Calculations on trigonal CCrN$_2$Ti$_2$ [P3m1, #156] with GGA-PBE yield a DOS near E$_F$ (about ±0.2 eV) of 0.391 states/eV per atom, a DOS spin polarization near E$_F$ of -5.03 %, a largest local spin magnetic moment μ$_{spin}$ of 2.085 Bohr magnetons, a direction-averaged Drude plasma frequency of 3.878 eV, an ω$_p$ (basal plane) of 4.051 eV and a Drude plasma frequency for light polarized along c of 3.508 eV.

With HSE06@PBE, we obtain for monoclinic ordered Mg$_{0.75}$Zn$_{0.25}$S [C2/m, #12] (-2.4% biaxial strain in the (010) plane) a calculated energy gap of 2.7 eV.

With Stillinger-Weber (force field), we obtain for rhombohedral ordered Cd$_{0.5}$Zn$_{0.5}$Se$_{0.5}$Te$_{0.5}$ [R3m, #160] (+0.8% biaxial strain in the (0001) plane) a V/N of 28 Å³ per atom.

Calculations on beta-trisilicon tetranitride with PBEsol+D3(BJ) yield a direction-averaged hole mass m$_h$ (harmonic mean) of 1.000 m0.

With GFN1-xTB (tight binding), we obtain for orthorhombic ordered Sn$_{0.2}$Si$_{0.3}$Ge$_{0.5}$ [Imm2, #44] (+1% biaxial strain in the (001) plane) an E(ε) − E(0) of 1.486 meV atom⁻¹ and a mean biaxial stress (tension positive) of 0.945 GPa.

Calculations on trigonal C$_6$NbTa$_2$Ti$_3$ [P3m1, #156] (+1.6% biaxial strain in the (0001) plane) with GGA-PBE yield a DOS near E$_F$ (about ±0.4 eV) of 0.292 states/eV per atom.

With GGA-PBEsol, we obtain for BaZn2Sn2 [P4/nmm] (+2% biaxial strain in the (001) plane, other dimensions held) a calculated energy gap of 0.0 eV.

With LDA, we obtain for Fe2CoNi [Pmmm] (+2% biaxial strain in the (001) plane) a maximum distance from Fe to its first-shell neighbors of 2.465 angstrom and a strain component in the direction normal to (001) of -0.914 %.

Calculations on SiO2 [Cmcm] (-0.5% biaxial strain in the (100) plane) with r²SCAN yield an E(ε) − E(0) of 0.140 meV atom⁻¹ and a mean biaxial stress (tension positive) of -0.330 GPa.

With MACE-MPA-0 (machine-learned potential), we obtain for hexagonal InLaPd [P$\bar{6}$2m, #189] a V/N of 25 Å³ per atom.

Calculations on tetragonal Hf$_2$O$_8$SnZr [P$\bar{4}$2m, #111] with SevenNet-0 (machine-learned potential) yield a V/N of 12 Å³ per atom.

Calculations on VNb5N6 [P-6m2] (+2% biaxial strain in the (11-20) plane) with GGA-PBE yield a strain component in the direction normal to (11$\bar{2}$0) of -1.223 %.

Calculations on a sheet of diarsenic trisulfide (-1% uniaxial strain in its plane, at right angles to a shortest lattice vector) with GGA-PBEsol yield an E(ε) − E(0) of 0.486 meV atom⁻¹ and a uniaxial stress (tension positive) of -0.322 N/m.

With GGA-PBEsol, we obtain for sphalerite (zinc(II) sulfide) (+2% uniaxial strain along [111]) an E(ε) − E(0) of 2.714 meV atom⁻¹ and a uniaxial tensile stress (negative in compression) of 2.416 GPa.

With GLLB-SC, we obtain for trigonal C$_2$Na$_2$Pd [P$\bar{3}$m1, #164] (+2.4% biaxial strain in the (0001) plane) an average electron effective mass of 0.31 m0.

Calculations on monoclinic GeP$_4$Si$_2$ [P2$_1$/m, #11] with SevenNet-0 (machine-learned potential) yield a heat of formation of 0.0 eV per atom.

With MACE-MPA-0 (machine-learned potential), we obtain for spinel CdSe$_4$Y$_2$ a heat of formation of -1.5 eV per atom.

Calculations on rhombohedral ordered LiTa$_{0.5}$Nb$_{0.5}$O$_3$ [R3, #146] (+3% uniaxial strain along [0001]) with GGA-PBEsol (remark: doubtful) yield an average electron effective mass of 1.41 m0.

Calculations on tetragonal Co$_3$FeNi$_3$Pt [P$\bar{4}$m2, #115] (+0.8% uniaxial strain along [001]) with GGA-PBE yield a magnetic moment of 1.2 Bohr magnetons per atom.

With GGA-PBEsol, we obtain for orthorhombic Mn$_2$O$_5$Sr$_2$ [Pbam, #55] (no spin) a V/N of 12 Å³ per atom. When Mn2O5Sr2 (Pbam) is measured, the volume is 12.58 Å³/atom (diffraction).

Calculations on tetragonal lead hafnium oxide [I4/m, #87] with GGA-PBE yield an average electron effective mass of 0.40 m0.

Calculations on rock-salt LiCl [Fm-3m] (+1% biaxial strain in the (001) plane) with r2SCAN+D3(BJ) yield an E(ε) − E(0) of 0.677 meV atom⁻¹ and a mean biaxial stress (tension positive) of 0.754 GPa.

Calculations on cubic ordered Ba$_{0.75}$Sr$_{0.25}$Te [Pm$\bar{3}$m, #221] (+2% uniaxial strain along [110], other dimensions held) with GGA-PBEsol (remark: without LO-TO splitting) yield a highest Γ-point phonon frequency of 111 cm⁻¹.

Calculations on orthorhombic CoRhRu [Imm2, #44] with PET-OMat-S (machine-learned potential) yield a compression modulus of 208 GPa.

Calculations on orthorhombic ordered PtGe$_{0.25}$Si$_{0.75}$ [Cmc2$_1$, #36] with PET-OMat-S (machine-learned potential) yield a heat of formation of -0.6 eV per atom.

Calculations on orthorhombic La$_3$O$_9$Sc$_2$Ti [Cmmm, #65] with WC yield a V/N of 13 Å³ per atom.

Calculations on Pr2O3 [P-3m1] (+3% uniaxial strain along [1-100]) with GGA-PBEsol yield an average transverse strain of -1.111 %.

With GGA-PBE, we obtain for orthorhombic tantalum(V) oxide [Cmmm, #65] (-1% uniaxial strain along [010]) a maximum distance from Ta to its first-shell neighbors of 2.204 angstrom and an average transverse strain of 0.282 %.

With GGA-PBEsol, we obtain for orthorhombic ordered Ta$_{0.25}$Nb$_{0.75}$P [Pmm2, #25] (+1.2% biaxial strain in the (010) plane) an E(ε) − E(0) of 4.371 meV atom⁻¹ and a mean biaxial stress (tension positive) of 3.837 GPa.

With HSE06@PBE, we obtain for monoclinic BGa$_7$N$_8$ [Pm, #6] a calculated min. direct gap of 3.563 eV.

Calculations on monoclinic ordered Ga$_{0.6}$Al$_{0.4}$P [Cm, #8] (-3% uniaxial strain along [100]) with LDA yield a V/N of 20 Å³ per atom.

Calculations on tetragonal ordered Ba$_{0.5}$Ca$_{0.5}$ZrO$_3$ [P4/mmm, #123] (at 10 GPa) with GGA-PBE yield a volumetric change of -5.642 %.